Computed values

compound & space group & system & method & remark & result & lab value \\
\hline
cobalt aluminide (CoAl) & P2_13, #198 & - & DFT-r2SCAN & doubtful & spin polarisation near the Fermi level -33.70 %; highest spin moment of any atom 0.765 μ_B & - \\
Fe4Co3Pd & P4/mmm, #123 & P4/mmm ordering, 33% unlike pairs & DFT (LDA) & - & spin polarisation near the Fermi level -58.69 %; highest spin moment of any atom 2.603 μ_B; energy relative to the Im-3m ordering -41.64 meV atom⁻¹ & - \\
Fe4Co & Fmmm, #69 & under biaxial strain of -1% in the (001) plane & DFT-PBEsol & - & spin polarisation near the Fermi level 8.15 %; highest spin moment of any atom 2.444 μ_B; E(ε) − E(0) 2.661 meV atom⁻¹; average in-plane stress (σ_xx + σ_yy)/2 (tensile > 0) -4.047 GPa & - \\
Sc2MnS4Cl2 & I4/mmm & +2.25% shear strain between [110] and [001] & r²SCAN+rVV10 & doubtful: the average over energy may be far from the value at the Fermi level itself, and can even change the other way & spin polarisation near the Fermi level 98.28 % & - \\
Ba2TiRuO6 & P4/mmm, #123 & - & r²SCAN+rVV10 & doubtful & spin polarisation near the Fermi level -82.69 %; highest spin moment of any atom 1.412 μ_B & - \\
Cu2ZnSnO4 & P-3m1 & -1.6% biaxial strain in the (0001) plane & DFT-PBEsol & - & spin polarisation near the Fermi level -42.25 %; highest spin moment of any atom 0.174 μ_B; average in-plane stress (σ_xx + σ_yy)/2 (tensile > 0) -2.276 GPa & - \\
Li4MnCo3O8 & R-3m & -3% biaxial strain in the (0001) plane, other dimensions held & DFT-PBE & doubtful: the average over energy may be far from the value at the Fermi level itself, and can even change the other way & spin polarisation near the Fermi level -75.59 % & - \\
FeRh2Ni & P-6m2, #187 & cell parameters taken from FeCo2Ni & DFT-PBEsol & doubtful & spin polarisation near the Fermi level 38.34 % & - \\
Sr2CeWS6 & P4/mmm, #123 & at a pressure of 2 GPa & DFT-PBE & - & spin polarisation near the Fermi level -1.17 % & - \\
NiPd & Pm-3m, #221 & - & DFT-PBEsol & doubtful & spin polarisation near the Fermi level -61.74 % & - \\
WTi3O8 & C2/m, #12 & under biaxial strain of +1% in the (001) plane & DFT-PBEsol & doubtful: the run may have ended in a false, metastable or unconverged electronic or spin state & spin polarisation near the Fermi level 11.51 %; highest spin moment of any atom 0.144 μ_B & - \\
KFe2Se3 & Cmcm, #63 & - & DFT-PBE & - & spin polarisation near the Fermi level 26.30 %; highest spin moment of any atom 2.590 μ_B & ordered moment = 2.1 μB (for Fe, give or take 0.1, at 5 K, by neutron diffraction, on a polycrystal) \\
LaCeH6 & R-3m, #166 & under biaxial strain of -3.6% in the (11-20) plane & DFT-PBEsol & - & spin polarisation near the Fermi level 94.57 %; highest spin moment of any atom 0.858 μ_B; E(ε) − E(0) 14.89 meV atom⁻¹; average in-plane stress (σ_xx + σ_yy)/2 (tensile > 0) -6.435 GPa & - \\
Hf2VN3 & I4/mmm, #139 & cell parameters taken from Hf2ZrN3 & DFT-r2SCAN & - & spin polarisation near the Fermi level 19.16 %; highest spin moment of any atom 2.178 μ_B & - \\
WReS2Se2 & P-6m2, #187 & at a pressure of 4 GPa & optB88-vdW & - & spin polarisation near the Fermi level -15.21 %; highest spin moment of any atom 0.387 μ_B & - \\
ZrVN2 & P4/mmm, #123 & - & DFT-r2SCAN & doubtful & spin polarisation near the Fermi level 48.65 %; highest spin moment of any atom 1.791 μ_B & - \\